Simulation summary

orthorhombic Br2 Cr2 O1 Te1 (Pmm2) by rev-vdW-DF2 -> a-axis lattice constant 3.246 Å, cell parameter along the b axis 5.618 Å, c-axis length 7.905 Å, D_calc 4.693 g/cm^3, mean nearest-neighbour (NN) spacing 2.319 Å
monoclinic Ni1 Pt1 Si1 (Pm) by MACE-MPA-0 (machine-learned potential) -> heat of formation -0.59 eV per atom
orthorhombic Ca1 Ni5 Sr1 Zn5 (Cmm2) by TPSS -> calculated band gap 0.00 eV
monoclinic GaSe (gallium selenide) (C2/m) by optB88-vdW -> direction-averaged hole mass mh (harmonic mean) 0.285 m0 [experimental value: GaSe (phase not stated): hole mass 0.5 m_e (density-of-states, approximate value, p-type, Hall constant)]
trigonal Cd1 Hg1 S3 Zn1 (P3m1), under biaxial strain of -1% in the (0001) plane by PBE0@PBE -> calculated band gap 2.07 eV
rock-salt ScN (Fm-3m) by PBE -> polycrystalline shear modulus in the Voigt-Reuss-Hill approximation 158.6 GPa, modulus of elasticity (Hill average) 377.0 GPa, elastic stiffness constant C11 395.5 GPa, elastic stiffness constant C12 104.7 GPa, elastic stiffness constant C44 168.1 GPa, Poisson's ratio (Voigt–Reuss–Hill average) 0.188
monoclinic Ge1 Ni1 Pt1 Si1 (Pm) by PBEsol -> atomic volume 14.1 Å³ per atom
monoclinic Ge1 O8 Ti2 Zr1 (Cm), shear strain of +1.5% between the [100] and [010] directions by LDA -> mean nearest-neighbour (NN) spacing 1.906 Å, minimum distance from O to its nearest neighbors 1.837 Å, maximum distance from O to its first-shell neighbors 2.133 Å
rhombohedral Cu3 Ni3 Sn2 (R-3m), external pressure of 15 GPa by PET-OMat-S (machine-learned potential) -> atomic volume 12.5 Å³ per atom
MoSe2 (molybdenum diselenide), ultrathin sheet, biaxial in-plane strain ε = +1% by GFN1-xTB (tight binding) -> strain energy 1.904 meV per atom, mean in-plane 2D stress (positive = tensile) 0.921 N/m
trigonal Al3 As1 N1 P1 (P3m1), -1.5% uniaxial deformation along [0001] by PBE -> a-axis lattice constant 3.702 Å, c-axis length 9.033 Å, D_calc 3.111 g/cm^3, mean nearest-neighbour (NN) spacing 2.159 Å, minimum distance from Al to its nearest neighbors 1.890 Å, maximum distance from Al to its first-shell neighbors 2.433 Å
antiperovskite Fe3GaN by PBE -> lowest q = 0 optical phonon frequency ν_opt (minus sign if imaginary) 137.4 1/cm
trigonal Bi1 Cd1 Cl1 Hg1 (P3m1), external pressure of 0.5 GPa by PBE -> atomic volume 36.8 Å³ per atom
Al2AsSb (P3m1), -1% uniaxial strain along [1-100] by LDA -> a-axis lattice constant 4.123 Å, c-axis length 13.71 Å, D_calc 4.096 g/cm^3, mean nearest-neighbour (NN) spacing 2.512 Å, minimum distance from As to its nearest neighbors 2.456 Å, maximum distance from As to its first-shell neighbors 2.507 Å
monoclinic LiFeP2O7 (lithium iron(III) pyrophosphate) (P2_1) by mBJ (remark: not the ground state) -> largest on-site spin moment 4.258 μ_B [experimental value: ordered moment 4.6 μB (for Fe, at 1.5 K)]
tetragonal Co1 Fe1 Ni1 (I4mm) by PBE -> atomic volume 11.2 Å³ per atom
beta-MnNi, under biaxial strain of +2.4% in the (110) plane by r2SCAN (remark: not the ground state) -> net magnetic moment μ 0.00 μB/atom
Rb2Hf2O5 (P4/mmm) by PBEsol -> bulk elastic modulus 96 GPa
tetragonal Hf1 O2 Pb1 S1 (P4/mmm) by PBEsol -> atomic volume 17.1 Å³ per atom
NiPS3 (C2/m), +0.5% biaxial strain in the (001) plane by rev-vdW-DF2 (remark: doubtful) -> average electron effective mass 1.23 m0
AlGa2N3 (Cmc21), +3.6% uniaxial strain along [010], other dimensions held by PBEsol (remark: without LO-TO splitting) -> highest Γ-point phonon frequency 671 1/cm
trigonal Cd4 S3 Se1 (P3m1) by PBE (remark: without LO-TO splitting) -> highest Γ-point phonon frequency 278 1/cm
rhombohedral Al4 Ni1 Pt1 Ru2 (R-3m) by PET-OMat-S (machine-learned potential) -> atomic volume 13.3 Å³ per atom
tetragonal Co1 Fe2 Ni1 (P4/mmm) by WC -> net magnetic moment μ 1.98 μB/atom